B2 CdAg was studied in PBE, where its calculated band gap equals 0.00 eV. Measurements on CdAg (Pm-3m) find a band gap of 0 eV (metallic, no gap). Within PBEsol, L12 MgAg3 (Pm-3m, No. 221) is found to have a bulk modulus of 96 GPa. Within PBEsol, α-ThSi2 is found to have a bulk modulus of 116 GPa. Pb4AsTe2Br (P1, No. 1) (Cm order) was studied in PBE, where its energy relative to the C2/m order equals 0.601 meV/atom. Within GFN1-xTB (tight binding), TiO2 (P3_221, No. 154) is found to have a volume of 17.0 Å³ per atom. When TiO2 (P42/mnm) is measured, the volume is 10.41 Å³/atom (diffraction). RhAg2Cu2Al5 (Cm) was studied in SevenNet-l3i5 (machine-learned potential), where its shear modulus (Hill average) equals 31.80 GPa and its Young's modulus (Hill average) equals 86.95 GPa. CaCl2 (R-3m, No. 166) (on the lattice of CdCl2) was studied in LDA, where its mean electron mass equals 0.77 electron masses. VNiSi (F-43m, No. 216) was studied in PBE, where its net moment equals 0.30 μB per atom.